{"compound": "Sc4InAl2GaN8", "space_group": "P2/m", "method": "PET-OMAD-S (machine-learned potential)", "Voigt–Reuss–Hill shear modulus [GPa]": 139.5, "Hill-averaged Young's modulus [GPa]": 339.8, "max. Γ phonon freq. (computed cell) [1/cm]": 707.8}
{"compound": "trigonal AgCuCl2", "space_group": "P3m1", "method": "r2SCAN meta-GGA", "calculated bandgap energy [eV]": 0.58}
{"compound": "monoclinic MoW2S6", "space_group": "Cm", "system": "two-dimensional crystal, number of layers: 2", "method": "PBE+D3(BJ)", "cleaving energy [J m⁻²]": 0.57}
{"compound": "Zn2SnGeO6", "space_group": "Ima2", "method": "DFT (PBEsol)", "remark": "doubtful: it includes the strain energy of another functional's geometry", "ΔE_mix vs. Ibam ZnGeO3 and Ibam ZnSnO3 [meV/atom]": -3.633}
{"compound": "HfZr3Ti2N6", "space_group": "Amm2", "system": "O substituting for N (site 5 of 6), 8.33% O", "method": "r2SCAN meta-GGA", "near-Fermi-level density of states (DOS, window half-width ≈ 0.4 eV) [states/eV per atom]": 0.363}
{"compound": "orthorhombic IrNiGeSi", "space_group": "Pmm2", "system": "(110) surface, t_film = 9.1 Å", "method": "r2SCAN meta-GGA", "near-Fermi-level density of states (DOS, window half-width ≈ 0.2 eV) [states/eV per atom]": 0.339}
{"compound": "Ti2Mo2CN", "space_group": "Imm2", "system": "(100) surface, 4.2 Å film", "method": "SevenNet-0 (machine-learned potential)", "surface energy σ [J m⁻²]": 1.89}
{"compound": "monoclinic NbMoReS6", "space_group": "Cm", "system": "two-dimensional crystal, number of layers: 3", "method": "PBE+D3(BJ)", "CBM effective mass [m0]": 0.82}
{"compound": "InN", "system": "(11-20) film, about 7 Å thick, with Ga for the outermost In", "method": "PBE0@PBE", "calculated lowest direct band-gap energy E_dir [eV]": 2.444}
{"compound": "K2NiF4-type Ba2RuO4", "space_group": "I4/mmm", "system": "(001) surface, t_film = 20.0 Å", "method": "PET-OMAD-S (machine-learned potential)", "surface energy σ [J m⁻²]": 0.44}
{"compound": "trigonal InGaSeTe", "space_group": "P3m1", "system": "substitutional Si on the Ga site (Si_{Ga}) (next to 1 In and 3 Te), site fraction 1/8", "method": "PBE+D3(BJ)", "cell length a [Å]": 4.053, "lattice parameter c [Å]": 16.48, "doped-site bond distance d_avg, averaged over the 4 nearest neighbours [Å]": 2.608, "relative change in volume per atom [%]": -0.160}
{"compound": "orthorhombic Pb2Si2Ge3C", "space_group": "Fmm2", "method": "optB88-vdW", "near-Fermi-level density of states (DOS, window half-width ≈ 0.4 eV) [states/eV per atom]": 0.334}
{"compound": "InAlSSe", "system": "two-dimensional crystal", "method": "DFT (PBEsol)", "remark": "doubtful", "CBM depth below vacuum [eV]": 3.59}
{"compound": "Ga3Al2As5", "space_group": "Imm2", "system": "(100) surface, 8.1 Å film", "method": "rSCAN", "ionization potential [eV]": 5.45}
{"compound": "monoclinic TaZrS4", "space_group": "P2/m", "system": "two-dimensional crystal, thickness 1 layer", "method": "PBE+D3(BJ)", "mean NN distance [Å]": 2.488, "z_max − z_min of the atomic positions [Å]": 3.047, "cell length a [Å]": 3.469, "b-axis lattice constant [Å]": 6.045}
{"compound": "soda niter (NaNO3)", "method": "HSE06@PBE", "calculated largest spacing between adjacent energy levels near the Fermi level [eV]": 5.196, "calculated electronic gap between occupied and empty levels [eV]": 5.196}
{"compound": "orthorhombic TiGeSi", "space_group": "Fdd2", "system": "(010) surface, t_film = 10.8 Å", "method": "MS2", "remark": "doubtful: it includes the strain energy of another functional's geometry", "surface energy σ [J m⁻²]": 1.97}
{"compound": "ZrSi2", "space_group": "Cmcm", "system": "(001) surface, 9.1 Å film", "method": "DFT (PBEsol)", "near-Fermi-level density of states (DOS, window half-width ≈ 0.2 eV) [states/eV per atom]": 0.374}
{"compound": "tetragonal LaRu2P2", "space_group": "I4/mmm", "system": "(101) surface, t_film = 7.5 Å", "method": "r2SCAN meta-GGA", "WF [eV]": 4.69}
{"compound": "hexagonal TaSTe", "space_group": "P-6m2", "system": "substitutional N on the S site (N_{S}), 25% N doping", "method": "PBE+D3(BJ)", "cell length a [Å]": 3.309, "lattice parameter c [Å]": 12.85, "doped-site bond distance d_avg, averaged over the 3 nearest neighbours [Å]": 2.091, "relative change in volume per atom [%]": -5.423}
{"compound": "tetragonal In3AsSb2", "space_group": "I-4m2", "method": "PET-MAD-S 1.6 (machine-learned potential)", "formation energy [eV/atom]": -0.27}
{"compound": "monoclinic InGaAl2Sb4", "space_group": "Cm", "system": "(010) surface, t_film = 11.0 Å", "method": "rSCAN", "CBM depth below vacuum [eV]": 4.14}
{"compound": "orthorhombic TiTaSi4", "space_group": "Amm2", "method": "DFT (PBEsol)", "cell length a [Å]": 3.572, "b-axis lattice constant [Å]": 3.527, "lattice parameter c [Å]": 13.57, "density [g/cm³]": 6.628, "mean NN distance [Å]": 2.502, "separation of the closest pair of atoms [Å]": 2.411}
{"compound": "pyrochlore In2Si2O7", "method": "r²SCAN0", "calculated bandgap energy [eV]": 4.58}
{"compound": "Ge3Si11", "space_group": "Cm", "method": "r2SCAN meta-GGA", "cell length a [Å]": 27.70, "b-axis lattice constant [Å]": 3.882, "lattice parameter c [Å]": 5.485}
{"compound": "PdAu", "space_group": "P2/m", "system": "(001) surface, 18.4 Å film", "method": "SevenNet-0 (machine-learned potential)", "surface energy σ [J m⁻²]": 1.02}
{"compound": "orthorhombic ScB2", "space_group": "Cmmm", "method": "DFT (PBE)", "V/N [A^3/atom]": 10.1, "expt.": "ScB2 (P6/mmm): volume = 10.08 Å³/atom (diffraction)"}
{"compound": "monoclinic AlIn3Ga2Se4S2", "space_group": "Cm", "method": "PBE+D3(BJ)", "density [g/cm³]": 4.756, "mean NN distance [Å]": 2.476, "cell length a [Å]": 19.73, "b-axis lattice constant [Å]": 3.822, "lattice parameter c [Å]": 9.289, "β (conventional cell) [degrees]": 117.4}
{"compound": "orthorhombic W3Ge2Si4", "space_group": "Fmm2", "system": "neutral Ge antisite on the Si site (Ge_{Si}) (next to 5 Si and 5 W), pure-element reservoirs, 27-atom supercell", "method": "PET-OMAD-S (machine-learned potential)", "formation energy E_f [eV]": 0.64}
{"compound": "orthorhombic HfZrTiN3", "space_group": "Imm2", "system": "(010) surface, t_film = 6.7 Å", "method": "r²SCAN+rVV10", "WF [eV]": 2.40}
{"compound": "rhombohedral MgAg", "space_group": "R-3m", "method": "r2SCAN meta-GGA", "calculated bandgap energy [eV]": 0.00, "expt.": "MgAg (Pm-3m): band gap = 0 eV (metallic, no gap)"}
{"compound": "trigonal Mg6S2Se3Te", "space_group": "P3m1", "system": "substitutional P on the S site (P_{S}) (site 1 of 2), site fraction 1/6", "method": "r2SCAN meta-GGA", "remark": "doubtful: the moment doesn't fit the electron count, so bands are partly filled on this k-mesh", "calculated largest spacing between adjacent energy levels near the Fermi level [eV]": 2.572, "calculated electronic gap between occupied and empty levels [eV]": 0.000}